Computed values

| Compound | Space group | System | Theory | Result | observed |
|---|---|---|---|---|---|
| γ-SnF2 | P41212 | (001) surface, 6.2 Å film | DFT (PBEsol) | ionization energy 5.82 eV | - |
| CdPb2Cl6 | P-31m | - | HSE06@PBE | theoretical band gap 3.23 eV | - |
| tetragonal ordered InSb0.5As0.5 | P-4m2, tetragonal | neutral Sb-on-As antisite defect (Sb_As), 32-atom supercell, elemental reference states | DFT (r2SCAN) | formation energy 0.30 eV | - |
| YAlO3 | R-3c | - | DFT (PBE) | volume 10.4 Å³/atom | YAlO3 (P63/mmc): volume 12.34 Å³/atom (diffraction) |